First-principles data

Within r²SCAN+rVV10, PbSnFe (space group Ima2, #46) (spins alternating (001) planes) is found to have a density of states within about 0.4 eV of the Fermi energy of 0.456 states/eV per atom and a max. atomic spin moment ms of 2.779 μ_B. Within PBEsol, ZrZnN₂ (space group I4₁/amd, #141) is found to have a c13 of 145.9 GPa, a c33 of 155.9 GPa, a c44 of 100.6 GPa, a Poisson's ratio (Hill) of 0.301, a vL (polycrystal) of 6.619 km s⁻¹ and a vt (polycrystal) of 3.532 km s⁻¹. Within optB86b-vdW, XeBr₄ (space group I4/m, #87) (at 4 GPa) (remark: doubtful: the gap is so narrow that the bands may be crossed or inverted) is found to have a calculated energy gap of 0.09 eV. C12H16Cl4N2O6Pt (space group P-1) (at 8 GPa) was studied in optB88-vdW, where its calculated energy gap equals 1.31 eV. grattarolaite (Fe₃PO₇) was studied in vdW-DF2 (remark: not the ground state), where its calculated energy gap equals 0.00 eV. YbRbSe₂ (space group R3̄m, #166) was studied in HSE06, where its length of lattice vector c equals 23.81 Å and its ρ equals 5.841 g/cm3. Experiment gives it a = 4.137, c = 23.643 Å (single crystal, 200 K, single-crystal X-ray diffraction). Within r2SCAN, AlY₈Sb₃Te₄ (space group R3̄m, #166) is found to have a ρ of 5.655 g/cm3, a mean distance to the closest neighbouring atom of 3.035 Å, a lattice constant a of 8.738 Å, a length of lattice vector c of 21.50 Å and a ⟨dNN⟩ (Al site, 6-fold coordination) of 2.961 Å. Within r2SCAN, CoPt3Ni4 (space group Imm2) is found to have a density of states within about 0.2 eV of the Fermi energy of 0.892 states/eV per atom, a spin polarization ratio near the Fermi energy of -72.10 % and a max. atomic spin moment ms of 2.196 μ_B. ordered Zr₀.₇₅Ti₀.₂₅S₂ (space group R3̄m, #166) was studied in HSE06+D3, where its V/N equals 22.8 A^3/atom. Within DD-RSH-CAM, BiScO₃ (space group C2/m, #12) is found to have a calculated smallest direct gap of 4.694 eV. IrLi₄O₄ (space group I4/m, #87) was studied in PBEsol (remark: not the ground state), where its bulk elastic modulus equals 56 GPa. Within SG4, Ga₂Ir₃Sr (space group P6/mmm, #191) (+2.25% shear strain between [1-100] and [11-20]) is found to have a calculated energy gap of 0.00 eV. Ti4Mn (space group I4/m) was studied in HSE06, where its lowest q = 0 optical phonon frequency ν_opt (minus sign if imaginary) equals 101.2 1/cm. NaSnH (space group P21/m) was studied in r2SCAN, where its bulk elastic modulus equals 21 GPa. Within BLYP, BaSi4O9 (space group C2) (remark: doubtful: it includes the strain energy of another functional's geometry) is found to have a formation enthalpy of -2.84 eV per atom. C₄H₉PO₄S (space group Pc, #7) was studied in LDA, where its harmonic mean of the directional hole effective masses equals 1.858 m0.